Simulation summary

We ran PBEsol+D3(BJ) on NaAgAl2S4 [#82] (+2% biaxial (001) strain at constant perpendicular cell length) and found that its calculated band gap is 2.10 eV. We ran LDA on Sb2AsBi9 [#1] and found that its calculated band gap is 0.00 eV. When barium orthogermanate [#139] (at the lattice parameters of Ba2SnO4) is calculated with evGW0@r2SCAN, the calculated band gap is 4.05 eV. We ran HSE06 on Fr6Te2SeS [#143] and found that its calculated band gap is 2.17 eV. When SnGeSi6 [#6] is calculated with HSE06, the calculated band gap is 0.44 eV. When SiN2 [Pa-3] (+2% uniaxial strain along [111]) is calculated with GFN1-xTB (tight binding), the calculated band gap is 6.83 eV. We ran HSE06 on Ge4S2SeTe [#8] and found that its calculated band gap is 0.62 eV. We ran HSE06 on LaNiSi2 [R3m] (on the lattice of SrNiSi2) and found that its calculated band gap is 0.00 eV. When Na2NiZnO4 [#10] (+2.4% [100] uniaxial strain, lateral dimensions fixed) is calculated with r2SCAN+rVV10, the calculated band gap is 0.00 eV. When cubic perovskite caesium calcium bromide [#221] (+1% [001] uniaxial strain, lateral dimensions fixed) is calculated with PBE0, the calculated band gap is 6.36 eV. When Mo2Si [#140] is calculated with HSE03, the calculated band gap is 0.00 eV. We ran HSE06 on Nb3Zn2 [I4/mmm] and found that its calculated band gap is 0.00 eV. We ran LDA on Ca2AgAu [#38] and found that its calculated band gap is 0.00 eV. When In2Ga4PAs5 [#25] (under uniaxial strain of -2.4% in the [001] direction) is calculated with GW (G₀W₀@r2SCAN), the calculated band gap is 1.12 eV. When Mg5S4Te [#119] ((001) plane strained biaxially by -2%) is calculated with HISS, the calculated band gap is 2.70 eV. We ran HSE06 on CaMg2Bi2 [P-3m1] (at 2 GPa) and found that its calculated band gap is 1.17 eV. We ran rMS-RPBEl on Nb2Pd [#140] and found that its calculated band gap is 0.00 eV. We ran LDA on Tl2PtBr5F [#107] and found that its calculated band gap is 0.90 eV. We ran r²SCAN on CaYC4 [Cmmm] and found that its calculated band gap is 0.00 eV. We ran DD-RSH-CAM on bismuthinite (Bi2S3) [Pnma] (+1.2% shear strain between [010] and [100]) and found that its calculated band gap is 2.12 eV. As measured, unstrained Bi2S3 (orthorhombic, Pnma) has a band gap of 1.3 eV. When MgHgZn2O4 [#156] is calculated with HSE06, the calculated band gap is 0.97 eV. We ran r²SCAN on Rb2GeF4Br2 [I4/mmm] and found that its calculated band gap is 4.46 eV. When GaAl2P3 [P3m1] is calculated with r²SCAN, the calculated band gap is 1.87 eV. We ran HSE06 on BaAu3Ge [#107] and found that its calculated band gap is 0.00 eV. When chalcostibite copper antimony disulfide (-1.5% biaxial (001) strain at constant perpendicular cell length) is calculated with GLLB-SC, the calculated band gap is 1.84 eV. Experimentally, unstrained CuSbS2 (Pnma) has a band gap of 1.5 eV (approximate). When Y3NiIn2Al3 [#189] is calculated with r²SCAN, the calculated band gap is 0.00 eV. When NiSbAs [#14] (at the lattice parameters of IrSbAs) is calculated with r²SCAN, the calculated band gap is 0.00 eV. We ran rev-vdW-DF2 on Ta2P3 [#187] and found that its calculated band gap is 0.00 eV. We ran AM05 on BaMgAg2V2O8 [#147] and found that its calculated band gap is 2.71 eV. When ZrNbWPd [Immm] (+2% uniaxial strain along [010]) is calculated with HSEsol, the calculated band gap is 0.00 eV. We ran WC on CuAgB2S2Se2 [C2] and found that its calculated band gap is 1.58 eV. We ran r²SCAN on In3Al2PSb4 [R3m] (+1% biaxial strain in the (0001) plane) and found that its calculated band gap is 0.00 eV.